Formula & Space group & Case & Method & Volume [Å³/atom] & expt. \\
\hline
famatinite Cu$_{3}$S$_{4}$Sb & - & (001) biaxial strain, ε = -1% & PET-OMAD-S (machine-learned potential) & 18.8 & unstrained Cu3S4Sb (I-42m): volume 19.55 Å³/atom (diffraction) \\
Ge$_{5}$SiSn$_{2}$ & #156 & (0001) biaxial strain, ε = -2.4% & GFN1-xTB (tight binding) & 25.2 & - \\
Ru3Ni & Pmmm & at 7.5 GPa & PET-OMat-S (machine-learned potential) & 12.8 & - \\
GaAl2PAs2 & P3m1 & at 2 GPa & r²SCAN & 21.6 & - \\
nickel & - & - & GGA-PBE & 10.9 & volume 10.94 Å³/atom (diffraction) \\
cubic perovskite rubidium germanium iodide & - & - & PET-OMat-S (machine-learned potential) & 42.7 & volume 43.07 Å³/atom (diffraction) \\
cubic fluorite tin dioxide & - & 3 GPa & rigid-ion Morse (force field) & 10.7 & SnO2 (P42/mnm) at ambient pressure: volume 11.92 Å³/atom (diffraction) \\
V4W4SnSi3 & P-43m & - & r²SCAN & 17.9 & - \\
GaN$_{3}$Sc$_{2}$ & #164 & (0001) biaxial strain, ε = +1.2% & r²SCAN & 10.9 & - \\
AsPSnZn & #24 & - & PET-MAD-S 1.6 (machine-learned potential) & 23.9 & - \\
Cs2NaCl3 & P-3m1 & - & GGA-PBEsol & 33.9 & - \\
As$_{2}$GeS$_{2}$Te$_{2}$ & #44 & - & GGA-PBE & 25.7 & - \\
α-quartz silica & #154 & (0001) biaxial strain, ε = -1.2% & Tersoff (force field) & 13.6 & unstrained SiO2 (P3121): volume 12.56 Å³/atom (diffraction) \\
tetragonal BTO & - & - & PBE+SOC & 13.3 & volume 12.86 Å³/atom (diffraction) \\
Cs2Sn2Cl3Br3 & P4mm & +0.8% uniaxial strain along [100] & GGA-PBE & 38.5 & - \\
niobium dioxyfluoride & #38 & - & vdW-DF-cx & 15.2 & - \\
Li$_{5}$Sb & #155 & (0001) biaxial strain, ε = +1.6% & GGA-PBE & 18.9 & - \\
sodium chloride & - & - & MACE-MPA-0 (machine-learned potential) & 23.3 & volume 22.19 Å³/atom (diffraction) \\
lanthanum yttrium oxide & #8 & (001) biaxial strain, ε = +1% & DFT-LDA & 14.8 & - \\
GaLuO$_{3}$ & #194 & -3.6% uniaxial deformation along [1$\bar{1}$00] & GGA-PBEsol & 11.6 & - \\
Ba$_{2}$BiO$_{6}$Ta & #123 & 8 GPa & GGA-PBE & 15.3 & - \\
BiBrW & #187 & - & rev-vdW-DF2 & 23.4 & - \\
AlGaNi$_{2}$ & #123 & (110) biaxial strain, ε = -1% & PET-MAD-S 1.6 (machine-learned potential) & 11.8 & - \\
PSTe$_{2}$Y$_{2}$ & #164 & 2 GPa & r²SCAN & 24.0 & - \\